CsCdF3 (Pm-3m): theory against experiment

Lattice constant a. Calculations give 4.376 Å with LDA. In the lab it is 4.467 Å (cubic perovskite, 300 K, synchrotron powder x-ray diffraction), 4.465 Å (295 K, X-ray diffraction) and 4.47 Å.

Density. Calculations give 5.989 g/cm³ with LDA and 5.74 g/cm³ with HSEsol. In the lab it is 5.639 g/cm³ (perovskite (cubic), 298 K, X-ray).